mBEEF run on gamma-manganese sulfide, at 0.5 GPa (remark: not the ground state) finished: mean atomic volume = 22.4 Å3/atom [experiment: MnS (F-43m) at ambient pressure: volume = 21.95 Å³/atom (diffraction)]
r²SCAN run on Fe₂Pt₇ (Fmmm) finished: mean atomic volume = 14.8 Å3/atom
GGA-PBEsol run on In2B2Al3As7 (R3m) finished: E_f = -0.01 eV atom⁻¹
revTPSS run on CoVAl (I4mm) finished: E_f = -0.32 eV atom⁻¹
r²SCAN run on PbS (Pm-3m) finished: average DOS within approximately ±0.2 eV of the Fermi level = 0.223 states/eV per atom, mean Fermi speed = 3.745 10⁵ m/s
HSE06 run on Na₅LiSbAs (R3m) finished: volumetric mass density = 2.540 g/cm^3, average nearest-neighbor distance = 2.858 Å, lattice constant a = 5.179 Å, lattice parameter c = 26.90 Å, first-shell ⟨d⟩ at the Na site = 3.396 Å
GGA-PBEsol run on MgIn₂ (I4/mmm), +4.5% uniaxial strain along [110] finished: theoretical E_gap = 0.00 eV
r2SCAN+rVV10 run on Ge₂Bi₂S₂Te₃ (R3m), -1.6% biaxial strain in the (0001) plane finished: electron effective mass = 0.26 m_0
HSE06 run on Zr₃Ti₃Ga₂ (P-6m2) finished: theoretical E_gap = 0.00 eV
LDA run on Co₂MnPd (P4/nmm) finished: E_f = 0.13 eV atom⁻¹
SCAN+rVV10 run on NbRu₂Pt (P4/mmm) finished: average DOS within approximately ±0.2 eV of the Fermi level = 0.697 states/eV per atom, mean Fermi speed = 4.835 10⁵ m/s
EAM (force field) run on Co₅CuTi₆ (Cmmm), +2% biaxial strain in the (100) plane finished: elastic strain energy = 7.622 meV/atom, average of the two in-plane principal stresses (tension taken as positive) = 4.091 GPa
MACE-MPA-0 (machine-learned potential) run on PdPt₂Si₄ (R-3m) finished: compression modulus = 152 GPa
PBEsol+SOC run on PdNi₂Zn (P4/mmm) finished: total magnetic moment per atom = 0.27 μB per atom
HSE06 run on Ca₂Ir₄ZnSi₃ (P-4m2), on the lattice of Ca2Ir4ZnGe3 finished: average DOS within approximately ±0.2 eV of the Fermi level = 0.262 states/eV per atom
GGA-PBEsol run on NbV4Rh5 (P4/mmm), +1.2% uniaxial strain along [100] finished: mean atomic volume = 13.8 Å3/atom